Calculated properties

Task: estimate the rev-vdW-DF2 result for W2MoS4Te2 [Cm] (uniaxial [010] strain of -2%).
Answer: volume per atom 20.1 A^3/atom

Q: What does PET-OMat-S (machine-learned potential) give for ordered Hg0.5Zn0.5Se [P6_3mc]?
A: The volume per atom is 27.1 A^3/atom.

Q: What does AM05 give for TiCo4Ge3 [I4/mmm]?
A: The volume per atom is 11.8 A^3/atom.

Q: What does LDA give for CoPdAs [P4/nmm]?
A: The volume per atom is 13.1 A^3/atom.

Q: What does LDA give for monoclinic wolframite-type CuWO4 (remark: not the ground state; doubtful)?
A: The volume per atom is 10.3 A^3/atom.
Experiment gives CuWO4 (P-1) a volume of 11.02 Å³/atom (diffraction).

Task: estimate the PBEsol result for V2MoO8 [P1] (P1 order).
Answer: volume per atom 12.6 A^3/atom
As measured, V2MoO8 (Cmm2) has a volume of 13.18 Å³/atom (diffraction).

Task: estimate the MACE-MPA-0 (machine-learned potential) result for V2SnO6 [C2/c].
Answer: volume per atom 11.9 A^3/atom

Task: estimate the rVV10 result for Se [C2/m].
Answer: volume per atom 28.1 A^3/atom
Experiment gives Se (P21/c) a volume of 30.28 Å³/atom (diffraction).